double perovskite Ba2ScNbO6 (space group Fm-3m) | WC | theoretical band gap: 2.65 eV
defect chalcopyrite ZnIn2Se4, +1% biaxial strain in the (001) plane | DFT-PBEsol | theoretical band gap: 0.95 eV; vs experimental value: unstrained ZnIn2Se4 (I-4): band gap = 1.82 eV
trigonal CdHgZn2Se4 (space group P3m1), +3% biaxial strain in the (0001) plane | PBE0 | theoretical band gap: 1.53 eV
hexagonal Ta4ZrN5 (space group P-6m2) | DFT-r2SCAN | theoretical band gap: 0.00 eV
rhombohedral ZrNbCN (space group R3m), on the lattice of TiNbCN | DFT-PBE | theoretical band gap: 0.00 eV
orthorhombic Mg2TlInI8 (space group Cmmm) | HSE06@PBE | theoretical band gap: 0.60 eV
orthorhombic K2Au2I3Cl3 (space group Fmm2) | DFT-PBE | theoretical band gap: 0.53 eV
tetragonal SrSnO3 (space group I4/mcm), +3% biaxial strain in the (100) plane, other dimensions held | DFT-r2SCAN | theoretical band gap: 1.86 eV; vs experimental value: unstrained SrSnO3 (Pnma): band gap = 3.93 eV
defect chalcopyrite CdGa2S4 (space group I-4) | HSE03 | theoretical band gap: 2.98 eV; vs experimental value: band gap = 3.58 eV (reflection spectra)
Cu3Au-type MnPt3 | DFT-PBE | theoretical band gap: 0.00 eV
trigonal Sn2GeTe3 (space group P-3m1), +2% biaxial strain in the (11-20) plane, other dimensions held | DFT-r2SCAN | theoretical band gap: 0.17 eV
rhombohedral HfTaO4 (space group R-3m), -1.5% uniaxial strain along [0001] | TPSS | theoretical band gap: 0.00 eV